Calculations on titanium(IV) oxide [P6₂22] with revPBE yield a computed smallest direct gap of 3.399 eV. Experimentally, TiO2 (anatase, I41/amd) has a smallest direct gap of 3.98 eV (experiment quoted from earlier work).